Computed values

Task: estimate the DFT-r2SCAN result for interstitial C in Ni2Pt3 (P-1).
Answer: C binding energy (one added atom) -1.52 eV, ΔV on adding one C atom 6.1 Å3 and ΔM_tot of the cell on adding one C atom -2.82 μB

Task: estimate the optB86b-vdW result for AlAsO3 (R-3).
Answer: formation energy per atom -2.3 eV atom⁻¹

Q: What does r2SCAN+rVV10 give for the (110) face of cubic TiFeCoAl (No. 216)?
A: The semilocal EA is 4.24 eV and the depth of the valence band maximum below the vacuum level in semilocal DFT is 4.68 eV.

Task: estimate the DFT-HSE06 result for La8LuSc7O24 (P-1).
Answer: formation energy per atom -3.7 eV atom⁻¹

Q: What does DFT-r2SCAN give for the (111) face of cubic Pd₂HfGa (No. 225)?
A: The electron work function is 4.8 eV.

Q: What does DFT-PBEsol give for rhombohedral Hf₂VAl₃ (No. 166)?
A: The formation energy per atom is -0.4 eV atom⁻¹.

Q: What does r2SCAN+rVV10 give for the (10-13) surface of hcp Hf (P63/mmc)?
A: The surface energy γ is 2.3 J/m^2.

Q: What does DFT-HSE06 give for monoclinic ordered In₀.₅GaAl₀.₅O₃ (No. 8)?
A: The computed min. direct gap is 4.16 eV, the density is 5.67 g/cm³ and the energy above the convex hull of competing phases is 47 meV per atom.

Task: estimate the DFT-r2SCAN result for MnPt8Ga7Sn8 (F-43m).
Answer: formation energy per atom -0.5 eV atom⁻¹

Q: What does DFT-r2SCAN give for orthorhombic Sc₃Se (No. 63) (remark: the magnetic order is undecided)?
A: The largest atomic magnetic moment is 0.19 μB, the μ_0M_s is 0.00 T, the absolute spin polarisation at the Fermi level is 0.00 % and the magnetic energy difference ΔE = E_other − E_FM (lowest-energy other order) is -1 meV per magnetic atom.

Q: What does DFT-r2SCAN give for the (21-30) surface of Th5NiBi3 (P63/mcm) (no spin)?
A: The surface energy γ is 0.9 J/m^2.

Q: What does DFT-r2SCAN give for rhombohedral Zr₃Al₄C₆ (No. 166)?
A: The volume per atom is 12 Å^3/atom.
Measurements on Zr3Al4C6 (R3m) find a volume of 11.97 Å³/atom (diffraction).